First-principles data

We ran DFT-PBE on germanium [#206] and found that its crystallographic density Dx is 5.489 g/cm³, its nearest-neighbor distance averaged over all atoms is 2.477 angstrom, its cell length a is 7.058 angstrom and its minimum distance from Ge to any other atom is 2.477 angstrom. When Ge (Ia-3) is measured, the density is 5846 kg/m³ (δ, cubic, metastable, decompressed from high pressure) and a = 6.932 Å (BC8, 298 K, metastable, recovered from high pressure, powder X-ray diffraction). When ordered PdGe0.5Si0.5 [#4] is calculated with DFT-PBE, the crystallographic density Dx is 8.274 g/cm³, the nearest-neighbor distance averaged over all atoms is 2.504 angstrom, the cell length a is 4.971 angstrom, the b is 4.734 angstrom, the lattice constant c is 5.381 angstrom and the angle β between the conventional lattice vectors a and c is 96.27 degrees. When ordered Mg0.2Cd0.2Zn0.6Se [#160] is calculated with DFT-PBE, the crystallographic density Dx is 4.761 g/cm³, the nearest-neighbor distance averaged over all atoms is 2.515 angstrom, the cell length a is 4.149 angstrom, the lattice constant c is 51.09 angstrom and the average nearest-neighbor distance at the 4-coordinate Se site is 2.547 angstrom. When rock-salt ScN [Fm-3m] (-2.4% uniaxial strain along [110]) is calculated with DFT-PBEsol, the crystallographic density Dx is 4.468 g/cm³, the nearest-neighbor distance averaged over all atoms is 2.211 angstrom, the shortest N–neighbor distance in the first coordination shell is 2.211 angstrom, the maximum first-shell bond length around nitrogen is 2.242 angstrom and the mean ε_trans is 0.463 %. Experimentally, unstrained ScN (B1, Fm-3m) has a density of 4.21 g/cm³. When Ge2C [#227] is calculated with DFT-PBE, the crystallographic density Dx is 5.782 g/cm³, the nearest-neighbor distance averaged over all atoms is 2.201 angstrom, the cell length a is 8.974 angstrom and the average nearest-neighbor distance at the 3-coordinate Ge site is 2.201 angstrom. We ran DFT-r2SCAN on ordered Sc0.25Al0.75N [#6] and found that its crystallographic density Dx is 3.333 g/cm³, its nearest-neighbor distance averaged over all atoms is 1.902 angstrom, its cell length a is 5.045 angstrom, its b is 3.202 angstrom, its lattice constant c is 5.611 angstrom and its angle β between the conventional lattice vectors a and c is 90.34 degrees. We ran DFT-PBEsol on Li4AgAlSn2 [#12] and found that its crystallographic density Dx is 4.381 g/cm³, its nearest-neighbor distance averaged over all atoms is 2.752 angstrom, its cell length a is 7.098 angstrom, its b is 8.264 angstrom, its lattice constant c is 5.175 angstrom and its angle β between the conventional lattice vectors a and c is 92.72 degrees. We ran DFT-PBE on LaYRu4As4 [#12] and found that its crystallographic density Dx is 8.425 g/cm³, its nearest-neighbor distance averaged over all atoms is 2.593 angstrom, its cell length a is 11.19 angstrom, its b is 4.209 angstrom, its lattice constant c is 8.416 angstrom and its angle β between the conventional lattice vectors a and c is 112.2 degrees. When LiAgCO3 [P1] (P1 order with 67% unlike pairs) is calculated with DFT-PBEsol, the crystallographic density Dx is 4.054 g/cm³, the nearest-neighbor distance averaged over all atoms is 1.538 angstrom, the cell length a is 4.620 angstrom, the b is 6.848 angstrom and the lattice constant c is 9.266 angstrom. When nickel monoxide [#194] is calculated with DFT-PBEsol, the crystallographic density Dx is 6.200 g/cm³, the nearest-neighbor distance averaged over all atoms is 1.961 angstrom, the cell length a is 3.397 angstrom, the lattice constant c is 4.003 angstrom and the average nearest-neighbor distance at the 4-coordinate Ni site is 1.971 angstrom. As measured, NiO (Fm-3m) has a density of 6.79 g/cm³ (298 K). When rock-salt titanium mononitride ((001) in-plane biaxial strain of +1%) is calculated with DFT-PBEsol, the crystallographic density Dx is 5.436 g/cm³, the nearest-neighbor distance averaged over all atoms is 2.094 angstrom, the shortest N–neighbor distance in the first coordination shell is 2.094 angstrom, the maximum first-shell bond length around nitrogen is 2.124 angstrom and the strain perpendicular to the (001) plane is -0.418 %. Experiment gives unstrained TiN (Fm-3m) a density of 5.43 g/cm³ (theoretical density). We ran r2SCAN+rVV10 on NbW2MoSe8 [#187] and found that its crystallographic density Dx is 7.821 g/cm³, its nearest-neighbor distance averaged over all atoms is 2.547 angstrom, its cell length a is 3.341 angstrom, its lattice constant c is 26.10 angstrom and its average nearest-neighbor distance at the 3-coordinate Se site is 2.547 angstrom. When CuGaSeTe [Cm] is calculated with DFT-PBEsol, the crystallographic density Dx is 6.886 g/cm³, the nearest-neighbor distance averaged over all atoms is 2.555 angstrom, the cell length a is 16.74 angstrom, the b is 3.849 angstrom, the lattice constant c is 7.829 angstrom and the angle β between the conventional lattice vectors a and c is 103.0 degrees. We ran DFT-PBE on GaH2F [P4/mmm] (remark: doubtful) and found that its crystallographic density Dx is 3.202 g/cm³, its nearest-neighbor distance averaged over all atoms is 1.787 angstrom, its cell length a is 3.437 angstrom and its average nearest-neighbor distance at the 4-coordinate Ga site is 1.718 angstrom. When beta-quartz germanium oxide [#180] is calculated with DFT-PBE, the crystallographic density Dx is 3.441 g/cm³, the nearest-neighbor distance averaged over all atoms is 1.750 angstrom, the cell length a is 5.426 angstrom, the lattice constant c is 5.941 angstrom and the average nearest-neighbor distance at the 4-coordinate Ge site is 1.750 angstrom. As measured, GeO2 (α, tetragonal, P42/mnm) has a density of 6.239 g/cm³ (293 K). When tantalum mononitride [#194] is calculated with DFT (LDA), the crystallographic density Dx is 15.57 g/cm³, the nearest-neighbor distance averaged over all atoms is 2.206 angstrom, the cell length a is 2.872 angstrom, the lattice constant c is 5.821 angstrom and the minimum distance from Ta to any other atom is 2.206 angstrom. As measured, TaN (P63/mmc) has a = 3.048, c = 4.918 Å (diffraction). As measured, TaN (hexagonal) has a density of 14.36 g/cm³ (X-ray density).